Computed values

When α-LiGaO2 (space group R-3m) is calculated with DFT-PBE, the average volume per atom is 9.3 Å3/atom. In experiments on LiGaO2 (Pna21), the volume is 10.75 Å³/atom (diffraction). When Cs$_{2}$HI (space group #127) is calculated with DFT-PBE, the E$_{form}$ is -0.86 eV/atom.